HSE06 predicts that GePuRbTe$_{3}$ (P2$_{1}$/m) has a calculated minimum direct energy gap of 1.13 eV. When SSeSn (alloy, P-3m1) is measured, the band gap is 1.59 eV (nanostructure, diffuse reflectance). HSE06 predicts that SSeSn (Pmn2$_{1}$) has a calculated minimum direct energy gap of 1.44 eV, a calculated E$_{g}$^SOC of 1.30 eV and a calculated minimum direct band gap with spin-orbit coupling of 1.42 eV. r2SCAN gives AsAu$_{14}$Sn (Amm2) a V$_{zz}$(Sn) of -2.09 ×10²¹ V/m², a η$_{Q}$(Sn) of 0.59, a V$_{zz}$(As) of -5.25 ×10²¹ V/m², a η$_{Q}$(As) of 0.16, an As quadrupolar coupling constant C$_{Q}$ (absolute value) of 39.5 MHz and a highest-frequency As NQR line of 19.8 MHz. r2SCAN predicts that InTi$_{2}$Zn (P4/mmm) has a shear elastic modulus of 65.7 GPa, a Young's modulus of elasticity of 163 GPa, a Poisson's ratio (μ) of 0.24, a density of 6.60 g cm⁻³, a K of 105 GPa and a universal elastic anisotropy (A$_{U}$) of 1.1. r2SCAN predicts that rubidium-intercalated graphite (C$_{8}$Rb) has an interband part of Im ε(ω) at a photon energy of 3 eV of 0.34 and an interband part of Im ε(ω) at a photon energy of 5 eV of 2.2. r2SCAN gives Ag$_{2}$In$_{2}$Mg (P$\bar{3}$m1) a (ρλ)_max (worst transport axis) of 19.9 ×10⁻¹⁶ Ω m². r2SCAN predicts that AlIr$_{2}$Y$_{2}$Zn (Ibam) has a g(E$_{F}$) of 0.55 per eV per atom. r²SCAN+rVV10 gives Ba$_{2}$BiCl (R$\bar{3}$m) a mean Ba Bader volume of 31.2 Å^3, a mean Bi Bader volume of 59.8 Å^3 and a mean Cl Bader volume of 35.9 Å^3.